LiBO2 (P21/c), (010) surface, 10.9 Å film; DFT (LDA); CBM depth below vacuum 1.42 eV
GeSi3 (P2/m), (001) surface, 13.5 Å film, hydrogen-capped; DFT-PBEsol; CBM depth below vacuum 3.79 eV
In2GaSb3 (Imm2), (010) surface, 20.3 Å film; DFT-PBEsol; CBM depth below vacuum 4.23 eV
ordered Ge0.5Si0.5O2 (P2_1/c), (001) surface, 4.7 Å film; DFT-PBE; CBM depth below vacuum 4.03 eV
β-Sn3N4, (0001) surface, 6.9 Å film; DFT (LDA); CBM depth below vacuum 5.91 eV
ZB GaAs, (110) surface, 12.1 Å film; vdW-DF-C09; CBM depth below vacuum 3.92 eV [experiment: electron affinity = 4.07 eV (single crystal, (110) face, photoelectric threshold minus gap)]
rock-salt PbSe (Fm-3m), (001) surface, 6.1 Å film; DFT-PBE; CBM depth below vacuum 3.04 eV [experiment: PbSe (Fm-3m): electron affinity = 4.2 eV]
wurtzite ZnS, (10-10) surface, 6.6 Å film; DFT-PBE; CBM depth below vacuum 3.52 eV [experiment: ZnS (phase not stated): electron affinity = 3.82 eV (300 K)]
yttrium tantalum oxide YTaO4 (I-4m2), (100) surface, 8.0 Å film; DFT-PBEsol; CBM depth below vacuum 3.10 eV
ordered Al0.25Ga0.75N (Cm), (010) surface, 6.3 Å film; DFT-PBEsol; CBM depth below vacuum 3.88 eV
CaC2-type BaO2, (001) surface, 6.9 Å film; PW91; CBM depth below vacuum 1.57 eV
rock-salt NaCl (Fm-3m), (110) surface, 15.8 Å film; LAK; CBM depth below vacuum 1.48 eV [experiment: NaCl (Fm-3m): electron affinity = 0.8 eV (published photoelectric threshold minus luminescence-excitation gap)]
ordered Sn0.25Ge0.75S0.5Se0.5 (Pm), sheet, 2 layers; rVV10 (remark: doubtful); CBM depth below vacuum 3.89 eV
Br1 I1 Nb1 O1 (C2), sheet, 2 layers; DFT (LDA); CBM depth below vacuum 4.80 eV
titanium tungsten oxide TiWO5 (Pmn2_1), (100) surface, 9.4 Å film; DFT-PBEsol; CBM depth below vacuum 5.53 eV
ordered W0.5Mo0.5N (P3m1), (11-20) surface, 5.8 Å film; DFT-PBE; CBM depth below vacuum 4.11 eV